DFT results

Na2MgMn3O8 in R-3m | r2SCAN meta-GGA | magnetic moment per atom: 0.64 μB/atom
Cd1 I2, 2D form | revPBE+D3(BJ) | EA: 3.70 eV
Fe1 H6 Mg1 Sr1 in F-43m, #216 | MACE-MPA-0+D3(BJ) (machine-learned potential) | enthalpy of formation: -0.47 eV per atom
Al2 Co1 Cu1 in P4/mmm, #123 | GGA-PBE | DOS near EF (about ±0.2 eV): 0.515 states/eV per atom | mean carrier speed at the Fermi energy: 4.641 10⁵ m/s
Co1 Ga5 Y1 in P4/mmm, #123, +1.5% (001) biaxial strain | PET-OMAD-S (machine-learned potential) | average volume per atom: 17.0 A^3/atom
Al2 La1 O6 Y1 in Imm2, #44 | GGA-PBEsol (remark: doubtful) | hole eff. mass (directional harmonic avg.): 1.020 mₑ
F2 Zn1 in P3_121, #152 | GGA-PBEsol | frequency of the lowest Γ-point optical mode (negative values denote imaginary frequencies): 76.78 cm-1 | average high-frequency dielectric constant: 2.250 | directionally averaged long-wavelength refractive index: 1.500 | Δn (ne − no): 0.010; vs lab value: F2 Zn1 (rutile, P42/mnm): refractive index 1.497 (single crystal)
Ba3 O9 Sn1 Ti2 in Cm, #8 | MACE-MPA-0 (machine-learned potential) | enthalpy of formation: -2.92 eV per atom
Al2 Co1 Ni1 in P4/mmm, #123, +1.2% (100) biaxial strain | EAM (force field) | average volume per atom: 11.7 A^3/atom
Cd1 O6 Si1 Ti2 in P-3m1, #164 | GGA-PBE | DOS near EF (about ±0.2 eV): 0.358 states/eV per atom
ordered W0.5Mo0.5Se2 in P-3m1, #164, (0001) plane strained biaxially by +4.5%, remaining dimensions unchanged | PBE+D3(BJ) | calculated smallest valence-to-conduction band gap at the same k-point: 0.927 eV; vs lab value: unstrained W0.5Mo0.5Se2 (alloy, P63/mmc): smallest direct gap 1.56 eV (optical absorption at room temperature)
wurtzite MgO in P6_3mc, #186, +2.25% (0001) biaxial strain | GW (G0W0@PBE) | calculated smallest valence-to-conduction band gap at the same k-point: 5.297 eV; vs lab value: unstrained MgO (Fm-3m): band gap 7.8 eV (direct)
ordered In0.5Ga0.5Se in R3m, #160 | MACE-MPA-0+D3(BJ) (machine-learned potential) | compression modulus: 29 GPa
La1 Mg1 O4 Sc1 in I4mm, #107, at 2 GPa | GW (G0W0@PBE) | calculated smallest valence-to-conduction band gap at the same k-point: 4.574 eV
Mg5 O6 Zn1 in P31m, #157, at 20 GPa | GGA-PBEsol | frequency of the lowest Γ-point optical mode (negative values denote imaginary frequencies): 145.7 cm-1 | average high-frequency dielectric constant: 3.142 | directionally averaged long-wavelength refractive index: 1.773 | Δn (ne − no): 0.025
O4 Ti1 W1 in Cmmm, #65, at 8 GPa | RPBE | average volume per atom: 10.9 A^3/atom